DFT results

When TiNi2 (space group Cmcm) (-1% uniaxial strain along [010]) is calculated with MEAM (force field) (remark: doubtful: it relaxed to a cell whose proportions differ from the given one's by over 8%), the strain energy is 0.614 meV atom⁻¹ and the uniaxial stress σ (positive in tension) is -1.538 GPa.
We ran DFT-HSE06 on NiPdAg2O4 (space group P2/m) and found that its calculated direct band gap is 1.480 eV.
When SrZrRh2 (space group P4/mmm) is calculated with DFT-HSE06, the DOS within ~0.2 eV of E_F is 0.352 states/eV per atom, the average Fermi velocity is 6.026 10⁵ m/s, the polycrystalline shear modulus in the Voigt-Reuss-Hill approximation is 41.30 GPa, the isotropic Young's modulus in the Voigt–Reuss–Hill (VRH) scheme is 108.7 GPa, the elastic modulus C11 is 182.5 GPa and the elastic modulus C12 is 68.25 GPa.
When WMoTe4 (space group P-6m2) is calculated with DFT-HSE06, the calculated energy band gap is 1.31 eV.
We ran DD-PBE0 on K2YO6I (space group Fm-3m) (+1% biaxial strain in the (001) plane) and found that its calculated direct band gap is 5.524 eV.
We ran DFT-HSE06 on SrSb3 (space group C2/m) (remark: without LO-TO splitting) and found that its highest-frequency Γ mode without LO–TO splitting is 178 1/cm.
When InSbS3 (space group Cmc2_1) (+2.4% uniaxial strain along [010], other dimensions held) is calculated with rVV10, the minimum optical phonon frequency ω_min at the Γ point (imaginary modes negative) is 21.36 1/cm.
We ran PET-OMat-S (machine-learned potential) on Sc3Pt2Zn (space group P4/mmm) and found that its compression modulus is 108 GPa.
When Zn3CdS2Se2 (space group Cm) is calculated with GLLB-SC, the electron band mass is 0.15 m_0.
When Pb4SeTe3 (space group P4/mmm) (-1.5% biaxial strain in the (110) plane) is calculated with DFT-HSE06, the calculated direct band gap is 0.667 eV, the strain energy is 6.083 meV atom⁻¹ and the half-trace of the in-plane stress tensor (compression negative) is -2.030 GPa.
We ran DFT-r2SCAN on Ti3Ru (space group Fm-3m) and found that its formation energy from the elements is -0.37 eV per atom.
When BaPd2Sn2 (space group C2/m) is calculated with DFT-r2SCAN, the formation energy from the elements is -0.75 eV per atom.
We ran DFT-HSE06 on Cs2OsO2F4 (space group C2/m) (+2.4% uniaxial strain along [001], other dimensions held) and found that its calculated energy band gap is 3.17 eV.
When CuBSe2 (space group C2/m) is calculated with PET-OMat-S (machine-learned potential), the formation energy from the elements is -0.07 eV per atom.
We ran AM05 on Ti2RuAl3 (space group P3m1) and found that its atomic volume is 15.6 Å³ per atom.
When Cu (space group Fm-3m) (+1% uniaxial strain along [110]) is calculated with DFT-PBEsol, the atomic volume is 11.4 Å³ per atom. When unstrained Cu (Fm-3m) is measured, the volume is 11.81 Å³/atom (diffraction).
When MgCd3SeTeS2 (space group Amm2) is calculated with MACE-MPA-0 (machine-learned potential), the polycrystalline transverse sound velocity is 1.802 km/s and the Debye characteristic temperature from elastic data is 196.1 K.
When Cd4SSe3 (space group Pmn21) is calculated with DFT-HSE06, the unit-cell edge length a is 8.604 Å, the cell parameter along the b axis is 7.452 Å, the c is 7.009 Å, the density is 5.311 g/cm^3, the average nearest-neighbor distance ⟨d_NN⟩ is 2.592 Å and the shortest Cd–neighbor distance in the first coordination shell is 2.554 Å.
We ran MS2 on Nb2Ru (space group I4/mmm) (remark: doubtful: it includes the strain energy of another functional's geometry) and found that its formation energy from the elements is -0.21 eV per atom.
We ran DFT-r2SCAN on LiCd2GaS4 (space group I-42m) and found that its atomic volume is 22.7 Å³ per atom.
When Ti2C (space group P-3m1) is calculated with DFT-r2SCAN, the density is 4.491 g/cm^3, the average nearest-neighbor distance ⟨d_NN⟩ is 2.113 Å, the unit-cell edge length a is 3.059 Å, the c is 4.915 Å and the Ti-site bond length averaged over the 3 nearest neighbours is 2.113 Å.
We ran AM05 on Pd2Au (space group I4/mmm) and found that its DOS within ~0.2 eV of E_F is 1.350 states/eV per atom and its average Fermi velocity is 3.046 10⁵ m/s.
When BaN6 (space group Fddd) is calculated with HSE12s, the calculated direct band gap is 5.115 eV.
We ran vdW-DF2 on BaSrZn2SiGa (space group P3m1) (remark: doubtful: the average over energy may be far from the value at the Fermi level itself, and can even change the other way) and found that its DOS within ~0.2 eV of E_F is 0.655 states/eV per atom.